Calculated properties

When orthorhombic potassium lanthanum titanium oxide (KLaTi2O6) in Amm2 (+1.2% shear, axes [001] and [100]) is calculated with PBE, the strain energy is 0.460 meV atom⁻¹ and the shear stress σs is 1.029 GPa.
We ran AM05 on Pb7S4Se3 in R-3m (R-3m order with 14% unlike pairs) and found that its energy relative to the R-3m ordering with 29% unlike pairs is -0.024 meV atom⁻¹.
When orthorhombic barium calcium zirconium oxide (BaCaZr2O6) in Imm2 is calculated with RPBE, the calculated direct band gap is 3.834 eV.
We ran PBEsol on zincblende ZnSe and found that its calculated band-gap energy is 1.23 eV. When it is measured, the band gap is 2.69 eV (direct).
When trigonal Mo5HfCN5 in P3m1 (biaxially strained by -2.25% in the (0001) plane) is calculated with PBEsol, the density of electronic states g(E) within roughly 0.4 eV on either side of the Fermi level is 0.398 states/eV per atom.
When monoclinic indium copper oxide (In3Cu5O4) in Cm is calculated with MACE-MPA-0 (machine-learned potential), the softest optical mode frequency at q = 0 (negative if unstable) is -82.39 1/cm.
When ZrGeO4 in I-4m2 is calculated with PBEsol+U (remark: doubtful), the hole conductivity effective mass (directional harmonic mean) is 5.958 m₀.
We ran PBE on an ultrathin sheet of zirconium tin sulfide (ZrSnS4) (using the ZrSnSe4 cell parameters) and found that its calculated direct band gap is 0.689 eV.
We ran MACE-MPA-0 (machine-learned potential) on monoclinic Al4Ga2PAs5 in Cm and found that its Debye temperature ΘD from the average sound velocity is 347.2 K.
When monoclinic tantalum vanadium sulfide (TaVS5) in P2/m is calculated with WC, the density of electronic states g(E) within roughly 0.4 eV on either side of the Fermi level is 0.411 states/eV per atom.
When rhombohedral Ge5Si3 in R3m (biaxially strained by +1.5% in the (0001) plane) is calculated with LDA, the strain energy is 5.467 meV atom⁻¹ and the average in-plane normal stress (+ tensile, − compressive) is 2.768 GPa.
We ran PET-OMat-S (machine-learned potential) on WZ InP and found that its C44 is 26.95 GPa.
When hexagonal scandium yttrium aluminum oxide (Sc2YAlO6) in P-6m2 is calculated with LDA, the electron effective mass m* is 0.61 m₀.
When rhombohedral scandium indium gallium oxide (ScInGa2O6) in R3 is calculated with mBJ, the calculated direct band gap is 4.630 eV.
When orthorhombic Cu8GdAs2P3 in Pmmn is calculated with PBE+U, the average volume per atom is 15.2 Å3/atom.
We ran r2SCAN on Sc2V2GeSi in P4mm and found that its density of electronic states g(E) within roughly 0.2 eV on either side of the Fermi level is 0.549 states/eV per atom, its spin polarization near the Fermi level is 26.79 % and its max. atomic spin moment ms is 0.226 μ_B.
When NbN in Fm-3m is calculated with rVV10, the average volume per atom is 11.3 Å3/atom. As measured, it has a volume of 10.57 Å³/atom (diffraction).
When hexagonal Ni2In intermetallic in P6_3/mmc (using the Cu2In cell parameters) is calculated with PBE, the total magnetic moment per atom is 0.00 Bohr magnetons per atom.
When trigonal CdMgSSe in P3m1 (biaxially strained by +2.4% in the (10-10) plane) is calculated with PBE, the softest optical mode frequency at q = 0 (negative if unstable) is 59.60 1/cm.
When tetragonal Ca4P2O in I4/mmm (biaxially strained by +2.25% in the (110) plane) is calculated with LDA, the (110) out-of-plane strain is -1.328 %.
When orthorhombic barium lead titanium oxide (BaPbTi2O6) in Pmm2 (biaxially strained by -3% in the (100) plane) is calculated with PBE, the distance from titanium to the furthest atom in its first coordination sphere is 2.020 Å and the (100) out-of-plane strain is 2.274 %.
We ran PBE+U on tetragonal iron silver fluoride (Fe2AgF6) in P4_2nm and found that its average volume per atom is 14.0 Å3/atom.
We ran r2SCAN on monoclinic lithium chromium iron oxide (Li4Cr3FeO8) in C2 and found that its max. atomic spin moment ms is 4.090 μ_B.
When cubic rubidium zirconium selenide (Rb4ZrSe4) in P-43m is calculated with optB88-vdW, the electron effective mass m* is 0.44 m₀.
When monoclinic In2GeSiO7 in Cm (under uniaxial strain of -1.5% in the [100] direction) is calculated with PBE+D3(BJ), the calculated band-gap energy is 2.50 eV.
We ran PBEsol on t-HfO2 (+4.5% shear, axes [001] and [100]) and found that its mean nearest-neighbor separation is 2.051 Å, its shortest bond length from Hf to its first coordination sphere is 2.048 Å and its distance from hafnium to the furthest atom in its first coordination sphere is 2.061 Å.
When orthorhombic RhCo2Ni intermetallic in Pmm2 is calculated with PBE, the density of electronic states g(E) within roughly 0.2 eV on either side of the Fermi level is 1.027 states/eV per atom, the spin polarization near the Fermi level is -42.83 % and the max. atomic spin moment ms is 1.839 μ_B.
When tetragonal tantalum chloride (TaCl4) in P4/mcc is calculated with r2SCAN, the theoretical density is 3.635 g cm⁻³, the mean nearest-neighbor separation is 2.537 Å, the length of lattice vector a is 7.162 Å, the cell parameter along the c axis is 5.749 Å and the average Cl-site bond length (5 nearest neighbors) is 2.852 Å. In the lab, TaCl4 (monoclinic, C2/m) shows a density of 4.35 g/cm³.
We ran optB88-vdW on YScGa2N4 in R3m (remark: doubtful: it includes the strain energy of another functional's geometry) and found that its enthalpy of formation is -1.06 eV atom⁻¹.
We ran MACE-MPA-0 (machine-learned potential) on rhombohedral indium silver oxide (InAg3O2) in R-3m and found that its C11 is 30.43 GPa, its C12 is 27.25 GPa, its C13 is 36.11 GPa, its C33 is 65.25 GPa and its C44 is -0.68 GPa.
We ran PBE on an ultrathin sheet of Tl2PbGeTe2 (uniaxial ε = +2.4% along the shortest lattice translation) and found that its calculated band-gap energy is 0.00 eV.
We ran optB88-vdW on orthorhombic CrNa2O4 (remark: doubtful) and found that its hole conductivity effective mass (directional harmonic mean) is 3.583 m₀.